DFT results

formula; symmetry; case; functional; remark; result; measured
PbO; P4/nmm; -; RPBE; it relaxed far from the starting structure; static dielectric constant ε_0 11; static permittivity 25.9 (tetragonal, 298 K)
CoSn-type RhPb; -; -; r²SCAN0; -; formation energy from the elements -0.4 eV/atom; formation enthalpy -33 kJ/mol (high-temperature direct synthesis calorimetry)
Cs2Hg3S4; Ibam, No. 72; -; DFT (LDA); -; formation energy from the elements -0.7 eV/atom; -
β-FeB; Pnma, No. 62; -; MS2; -; B_0 260 GPa; bulk modulus 248 GPa (powder, X-ray diffraction in a diamond anvil cell to 24 GPa)
α-WCl6; -; -; r²SCANh; -; calculated lowest direct bandgap 2.70 eV; -
Ba2YInSe5; Cmc21, No. 36; -; SCAN; -; formation energy from the elements -1.9 eV/atom; -
CdI2-type VCl2; P-3m1, No. 164; -; r²SCAN+rVV10; -; formation energy from the elements -1.8 eV/atom; formation enthalpy -452 kJ/mol (298 K)
WCl4; C2/m, No. 12; -; DFT-PBE; -; spin moment per W atom 0.00 Bohr magnetons; -
BaGa2Ge2O8; P21/c, No. 14; -; HSE06+D3; -; formation energy from the elements -2.2 eV/atom; -
rutile-type MgH2; -; -; revPBE; -; formation energy from the elements -0.1 eV/atom; formation enthalpy -75 kJ/mol (298 K)
orthorhombic perovskite CaZrO3; -; -; BLYP; -; B_0 144 GPa; bulk modulus 154 GPa
Mg2Si; Fm-3m; -; SCAN; -; volume per atom 21 Å3/atom; volume 21.22 Å³/atom (diffraction)
trippkeite CuAs2O4; -; -; RPBE; it relaxed far from the starting structure; formation energy from the elements -0.9 eV/atom; -
YCu2; Imma, No. 74; -; r²SCANh; -; formation energy from the elements -0.2 eV/atom; -
Tl4Nb2S11; P-1, No. 2; -; HSE06, corrected for spin-orbit coupling; -; calculated lowest direct bandgap 2.08 eV; -
rutile GeO2; P42/mnm; -; BLYP; -; volume per atom 10 Å3/atom; volume 9.23 Å³/atom (diffraction)
Na2Be4(B2O5)(BO3)2; P1; -; DFT-r2SCAN; -; "lattice parameter along the a axis 8.838 Å; length of lattice vector b 12.719 Å; c-axis length 15.224 Å; α 90.01 deg; unit cell angle ∠(a, b) 69.59 deg"; -
BaTm2CuO5; Pnma, No. 62; -; B3LYP; -; formation energy from the elements -3.0 eV/atom; -
TlAsSe2; P21/c; -; vdW-DF3-opt2; -; volume per atom 27 Å3/atom; volume 27.29 Å³/atom (293 K, diffraction)
In6S7; P21/m; on the r2SCAN structure; G₀W₀@r²SCAN, plus r²SCAN's shift by spin-orbit coupling; -; calculated VBM–CBM gap 1.1 eV; band gap 0.93 eV (optical band-edge spectroscopy)
hardystonite (Ca2ZnSi2O7); -; -; PBE+D3; -; "lattice parameter along the a axis 7.830 Å; c-axis length 5.003 Å"; a = 7.87, c = 5.01 Å (melilite, 298 K, X-ray diffraction)
Pt5Se4; P21/c, No. 14; -; vdW-DF3-opt2; -; formation energy from the elements -0.3 eV/atom; formation enthalpy -58 kcal/mol (298 K)
cubic EuF2; -; -; r²SCANh; -; calculated VBM–CBM gap 1.3 eV; -
2H-ZnS; -; -; revPBE; -; formation energy from the elements -0.8 eV/atom; ZnS (sphalerite, F-43m): formation enthalpy -1.051 eV/atom (298 K)
A15 Nb3Sn; Pm-3n; -; DFT-r2SCAN; -; volume per atom 19 Å3/atom; volume 18.33 Å³/atom (diffraction)
KNb3O8; Cmcm, No. 63; on the r2SCAN structure; DD-r²SCANH with spin-orbit coupling; -; calculated lowest direct bandgap 5.42 eV; -
Pb2MnO4; P-421c, No. 114; on the r2SCAN+U structure; PBE0; -; calculated VBM–CBM gap 3.2 eV; -
Cs3Cu2I5; Pnma; on the r2SCAN+rVV10 structure; LC-ωPBE; -; calculated VBM–CBM gap 8.7 eV; band gap 3.8 eV (single crystal)
antifluorite Li2S; Fm-3m, No. 225; -; r²SCAN+D4; -; lattice parameter along the a axis 5.671 Å; a = 5.71 Å (fluorite, X-ray diffraction)
BiMnO3; C2/c, No. 15; -; r²SCAN+U, harmonic; with Born charges and ε∞ in PBEsol+U; highest zone-centre mode frequency (LO/TO splitting included) 607 cm^-1; -
Ca2N; R-3m; -; SCAN; -; B_0 37 GPa; bulk modulus 45 GPa (synchrotron powder XRD in a diamond-anvil cell at room temperature)
Ba2GdNbO6; I4/m, No. 87; -; HSE06+D3; -; calculated VBM–CBM gap 4.7 eV; -